DFT results

- PdSe2O5 (C2/c): r2SCAN+rVV10 volume per atom 14 Å³/atom; vs expt.: volume 14.49 Å³/atom (193 K, diffraction)
- HfPd9Sn2 (P4/mmm, tetragonal): DFT-r2SCAN magnetic moment per atom 0.0 Bohr magnetons per atom
- Sr8RhZr7O24 (P-1): r2SCAN0 volume per atom 13 Å³/atom
- Zr2RuGa3 (P63/mmc, hexagonal): DFT-r2SCAN volume per atom 17 Å³/atom
- CaY3Mg8 (P3m1, trigonal): DFT-r2SCAN magnetic moment per atom 0.0 Bohr magnetons per atom
- TmFe4B (P6/mmm): DFT-r2SCAN volume per atom 13 Å³/atom
- ScAlCO (R-3m, rhombohedral): DFT-HSE06 computed minimum direct band gap 2.44 eV, ρ_calc 3.59 g/cc, energy relative to competing phases 12 meV/atom
- K2ZnSiTe4 (I-42m, tetragonal): DFT-HSE06 computed band gap 1.6 eV
- Li2MnSi4O10 (P-1, triclinic): DFT-r2SCAN volume per atom 12 Å³/atom
- Ti8N5 (C2/m, monoclinic): DFT-r2SCAN shear modulus G 123 GPa, modulus of elasticity in tension 308 GPa
- ZrGe (Pnma, orthorhombic), (001) slab: r2SCAN+rVV10 workfunction 3.8 eV
- Cu2ZnSiSe2S2 (C2, monoclinic): DFT-HSE06 formation energy per atom -0.6 eV/atom
- Sr2La2O5 (Cmcm, orthorhombic): the study of doping limits (r2SCAN, against HSE06's band edges) p-type doping limit above the VBM 1.56 eV, n-type doping limit (E_CBM − EF) 0.17 eV
- alpha-Zr2O(PO4)2 (C2/m): DFT-r2SCAN bulk modulus B0 87 GPa
- PbGe3Se4 (Pm): r2SCAN+rVV10 ρ_calc 6.21 g/cc, energy relative to competing phases 45 meV/atom, cohesion energy 3.57 eV/atom
- Ag18Bi5WSe18 (P1, triclinic): DFT-r2SCAN ρ_calc 7.42 g/cc, energy relative to competing phases 97 meV/atom, cohesion energy 2.93 eV/atom
- Nb2Sb4O15 (P21): DFT-r2SCAN volume per atom 15 Å³/atom
- HfZr5N3 (C2/m), (10-1) surface: DFT-r2SCAN surface energy per unit area 1.8 J/m^2
- Ca4PtO6 (R-3c, rhombohedral), ion: Cu, by: interstitial, directions: 1: a search for hops corrected in HSE06 (with a learned potential, which alone relaxed some or all structures) copper interstitial migration energy along the most favorable pathway (HSE06) 0.488 eV
- RhGe32Si31 (P-43m, cubic): DFT-r2SCAN ρ_calc 4.02 g/cc, energy relative to competing phases 54 meV/atom, cohesion energy 4.26 eV/atom, Fermi-level density of states 0.12 per eV per atom
- Sc3Sn (P63/mmc, hexagonal), (20-21) slab: DFT-r2SCAN surface energy per unit area 1.2 J/m^2
- Ba7Au4P (Cm): DFT-r2SCAN shear modulus G 9 GPa, modulus of elasticity in tension 23 GPa
- colquiriite LiCaAlF6: r2SCAN, Reuss's bound at 300 K r2SCAN Reuss-averaged bulk modulus at 300 K 69.7 GPa
- SrAl3 (P63/mmc): DFT-r2SCAN volume per atom 22 Å³/atom
- AgCu2AsS4 (I-42m), interstitial F: r2SCAN, against HSE06's band edges acceptor charge transition level referenced to the VBM 0.37 eV, ionisation energy of the defect's deepest level with respect to the closer band edge 0.37 eV
- α-Y, (20-21) slab: DFT-r2SCAN surface energy per unit area 1.0 J/m^2
- corundum-type Mg4Ta2O9 (P-3c1, trigonal), (10-12) slab, on: cation: DFT-r2SCAN energy change upon H2O adsorption on a metal or metalloid ion -1.27 eV, energy change upon NH3 adsorption on a metal or metalloid ion -1.22 eV, cation-site adsorption energy of H2O relative to that of NH3 -0.05 eV
- trirutile ZnSb2O6: DFT-r2SCAN ρ_calc 6.60 g/cc, cohesion energy 4.23 eV/atom; vs expt.: density 6.64 g/cm³ (ordonezite)
- NiAs-type CrSb (P63/mmc), (10-11) surface: DFT-r2SCAN workfunction 4.1 eV
- NbMnCo4 (F-43m): DFT-r2SCAN particle elongation (Gibbs–Wulff construction) 1, Wulff shape flatness 1, percentage area of the main crystallographic form in the equilibrium habit 42 %, weighted surface energy of the Wulff shape 2.629 J/m^2, formation energy of a 5 nm nanoparticle 0.115 eV/atom, sphericity of the Wulff shape 0.99
- NaFeSnO4 (Pmc21, orthorhombic), (010) slab: the study of adsorption in HSE06 (starting from r2SCAN's structures) OH adsorption energy (HSE06) 1.40 eV
- KNaBi2Ti4O12 (Amm2, orthorhombic), (001) slab: DFT-r2SCAN (remark: may be polar) surface energy per unit area 1.1 J/m^2